First-principles data

According to r2SCAN, Au<sub>4</sub>CuGa (Cmmm) has a formation energy of -0.08 eV per atom.
At the PBEsol level, Mg<sub>4</sub>CdBeS<sub>6</sub> (P2/m) shows a hole mass (harmonic mean over directions) of 0.800 m_e, a shear modulus (Hill average) of 29.75 GPa, a Young's modulus (Hill average) of 79.53 GPa, a Poisson's ratio (Hill average) of 0.337 and a longitudinal speed of sound in a polycrystal of 6.003 km/s.
At the N12 level, Sc<sub>5</sub>TiRu<sub>8</sub>In<sub>2</sub> (P2/m) shows a formation energy of -0.42 eV per atom.
According to MS2, CdZn<sub>4</sub>Se<sub>5</sub> (I-4m2) (remark: doubtful: it includes the strain energy of another functional's geometry) has a formation energy of -0.63 eV per atom.
At the PBEsol level, La<sub>2</sub>AgAuO<sub>4</sub> (P-1) shows a calculated band gap of 1.63 eV.
According to PBEsol, ZrPtGe (Pnma) (biaxial ε<sub>∥</sub> = -1%, (001) plane) has a volume of 16.6 Å³ per atom. In experiments on unstrained ZrPtGe (Pnma), the volume is 16.91 Å³/atom (295 K, diffraction).
At the HSE06 level, Cs<sub>5</sub>CoSO<sub>2</sub> (P4/mmm) (remark: doubtful: it includes the strain energy of another functional's geometry) shows a formation energy of -1.11 eV per atom.
At the HSEsol level, BaZn<sub>2</sub>Si (R3m) shows a calculated band gap of 0.00 eV.
At the PBEsol+DMFT level, Co2B (I4/mcm) (at 2.5 GPa) shows a largest lasting moment of a d shell in the paramagnet of 0.446 μB, a largest instantaneous moment of a d shell of 1.490 μB and a mass enhancement of the quasiparticles of 1.759.
According to PET-MAD-S 1.6+D3(BJ) (machine-learned potential), FrK2AgAu2P2 (C2/m) has a bulk modulus of 29 GPa.
According to r2SCAN, Ag3AsSe3 (R3c) has a volume of 23.9 Å³ per atom. Measurements on Ag3AsSe3 (R3c) find a volume of 23.06 Å³/atom (diffraction).
At the SCAN level, Zr4N5 (I4/m) (remark: doubtful: it includes the strain energy of another functional's geometry) shows a formation energy of -1.85 eV per atom.